Calculations on BaIn2O4 (P21/m, #11) with PBE0 yield a computed widest gap near the Fermi level of 4.416 eV and a computed gap between filled and empty levels of 4.416 eV. As measured, BaIn2O4 (monoclinic, P21/c) has a band gap of 2.8 eV (powder, diffuse reflectance).